First-principles data

Q: What does PBEsol give for Pd₅Si₃ in Cmmm, orthorhombic?
A: The mean atomic volume is 13.9 A^3/atom.

In experiments on Te (P3221) at ambient pressure, the volume is 33.77 Å³/atom (diffraction).
Q: What does LDA give for Te (tellurium) in R-3, rhombohedral (at 2 GPa)?
A: The mean atomic volume is 30.2 A^3/atom.